Simulation summary

VInCa2O6 [P4/mmm, no. 123] | PET-OMAD-S (machine-learned potential) (remark: without LO-TO splitting) | highest phonon wavenumber at q = 0 (without LO–TO splitting): 869 1/cm
InSc2N3 [I4/mmm, no. 139], -1.5% equibiaxial strain in (001) | PET-MAD-S 1.6 (machine-learned potential) (remark: without LO-TO splitting) | highest phonon wavenumber at q = 0 (without LO–TO splitting): 568 1/cm
TiZrPb2O6 [Pmm2, no. 25] | PBE (remark: without LO-TO splitting) | highest phonon wavenumber at q = 0 (without LO–TO splitting): 718 1/cm
TiRuIrAl [P4mm], +1.5% uniaxial strain along [001] | PBE (remark: without LO-TO splitting) | highest phonon wavenumber at q = 0 (without LO–TO splitting): 392 1/cm
B2 AlRu, (001) biaxial strain, ε∥ = +2.4%, ε⊥ = 0 | PBEsol (remark: without LO-TO splitting) | highest phonon wavenumber at q = 0 (without LO–TO splitting): 295 1/cm
AlScN2 [P4/mmm, no. 123], +2% equibiaxial strain in (110) | PBE (remark: without LO-TO splitting) | highest phonon wavenumber at q = 0 (without LO–TO splitting): 577 1/cm
MnP-type NiSi [Pnma], +2.4% uniaxial strain along [001] | PBE (remark: without LO-TO splitting) | highest phonon wavenumber at q = 0 (without LO–TO splitting): 400 1/cm; vs expt.: NiSi (Pnma): highest zone-centre phonon 398 cm⁻¹ (film, Raman scattering at room temperature)
Al2PN [P-4m2, no. 115] | PBEsol (remark: without LO-TO splitting) | highest phonon wavenumber at q = 0 (without LO–TO splitting): 534 1/cm
MgZnHfSe4 [C2/m] | SevenNet-0 (machine-learned potential) (remark: without LO-TO splitting) | highest phonon wavenumber at q = 0 (without LO–TO splitting): 326 1/cm
Nb2Ta2Ti3N7 [R3m, no. 160] | PET-OMAD-S (machine-learned potential) (remark: without LO-TO splitting) | highest phonon wavenumber at q = 0 (without LO–TO splitting): 610 1/cm
rock-salt SrSe [Fm-3m] | PBE+D3 (remark: without LO-TO splitting) | highest phonon wavenumber at q = 0 (without LO–TO splitting): 134 1/cm; vs expt.: zone-centre TO phonon 141 cm⁻¹
TaAl2KO6 [P4mm, no. 99] | MACE-MPA-0 (machine-learned potential) (remark: without LO-TO splitting) | highest phonon wavenumber at q = 0 (without LO–TO splitting): 808 1/cm